formula & space group & functional & shear elastic modulus [GPa] & tensile modulus [GPa] & expt. \\
\hline
Sm2Fe15Co2 & Cm & r2SCAN & 60 & 157 & - \\
Ti2TcFe & Fm-3m & r2SCAN & 79 & 206 & - \\
Tl2ZrTe3 & P2_1/m & r²SCAN+rVV10 & 17 & 43 & - \\
cubic GaAs & - & r2SCAN & 48 & 117 & shear modulus = 46.6 GPa, Young's modulus = 120 GPa (zincblende) \\
Nd2SnTe & I41/amd & r2SCAN & 33 & 82 & - \\
Nb4GaC2 & Cmcm & r2SCAN & 108 & 279 & - \\
TiTe4 & P4/mcc & r²SCAN+rVV10 & 24 & 58 & - \\
PrHf4N6 & Cmcm & r2SCAN & 138 & 344 & - \\
Cu2HgSiS4 & Pmn2_1 & r²SCAN+rVV10 & 30 & 80 & - \\
LaFeGe & P-1 & r2SCAN & 28 & 72 & - \\
Zr4Zn2N & Fd-3m & r²SCAN+rVV10 & 57 & 150 & - \\
CsPbIBr2 & Pnma & r2SCAN & 6 & 15 & - \\